DFT (LDA) predicts that Hf1 Nb1 Si8 Ti2 (space group Amm2) (ε$_{biax}$ = +4.5% in the (001) plane) has a computed band gap of 0.00 eV.
PET-OMAD-S (machine-learned potential) predicts that BiSc2GaN4 (space group C2/m) has a G$_{H}$ of 87.34 GPa, an isotropic Young's modulus in the Voigt–Reuss–Hill (VRH) scheme of 223.1 GPa, a Poisson's ratio (Voigt–Reuss–Hill average) of 0.277, an aggregate compressional wave velocity V$_{P}$ of 6.250 km s⁻¹, a polycrystalline transverse sound velocity of 3.471 km s⁻¹ and a Debye temperature from elastic constants of 500.5 K.
PET-OMAD-S (machine-learned potential) predicts that Hf1 N6 Zr5 (space group C2/m) has a formation energy from the elements of -1.97 eV atom⁻¹.
DFT-PBEsol gives ThGeO4 (space group I41/amd) (-3% uniaxial strain along [100], other dimensions held) a total (electronic + ionic) dielectric constant of 13.6.
DFT-PBE gives Ge1 Ni1 Pd1 (space group P4/nmm) (ε$_{biax}$ = -1.5% in the (001) plane) a computed band gap of 0.00 eV.
PW91 predicts that TiO2 (space group P3221) (+1.6% biaxial strain in the (0001) plane, other dimensions held) has a computed band gap of 3.23 eV. In the lab, unstrained TiO2 (phase not stated) shows a band gap of 3.03 eV (0 K).
DFT-PBE gives SrCaTi2O6 (space group P4/mmm) a volume of 12.0 Å³/atom.
HSE06@PBE gives Ga1 In1 S3 (space group C2/m) (ε$_{biax}$ = +0.5% in the (001) plane) a computed band gap of 1.68 eV. Experimentally, unstrained Ga1 In1 S3 (P61) has a band gap of 2.73 eV (imaging spectroscopic ellipsometry).
PBE+D3(BJ) gives ordered WSe$_{0.25}$Te$_{1.75}$ (space group Pm) ([001]–[010] shear strain: +2.25%) a near-Fermi-level density of states (DOS, window half-width ≈ 0.4 eV) of 0.286 states/eV per atom, an E$_{strain}$ of 1.394 meV/atom and a shearing stress of 0.819 GPa.
mBJ gives Cl7 Ga4 (space group R-3m) (at 6 GPa) a computed band gap of 3.24 eV.
DFT-PBE predicts that Ag3 C1 Sc1 (space group Pm-3m) has a formation energy from the elements of 0.57 eV atom⁻¹.
DFT-PBEsol gives orthorhombic perovskite lanthanum scandate a formation energy from the elements of -3.65 eV atom⁻¹.
DFT (LDA) predicts that rock-salt cesium chloride (at 2 GPa) has a computed band gap of 4.70 eV. Measurements on CsCl (CsCl type, Pm-3m) at ambient pressure find a band gap of 8.3 eV (mostly low-temperature values).
PBE+D3(BJ) gives C3 Ge1 Si3 Sn1 (space group Pmm2) (uniaxial strain ε = +3% along [100]) a near-Fermi-level density of states (DOS, window half-width ≈ 0.2 eV) of 0.146 states/eV per atom.
DFT-PBE predicts that ordered RbCdCl$_{1.5}$I$_{1.5}$ (space group P-4m2) (lattice parameters set to Cs$_{2}$Cd$_{2}$Cl$_{3}$I$_{3}$ values) has a hole eff. mass (directional harmonic avg.) of 0.627 m₀.
rSCAN predicts that a sheet of Bi3SbSe6 (remark: doubtful) has an ionisation energy of 5.93 eV.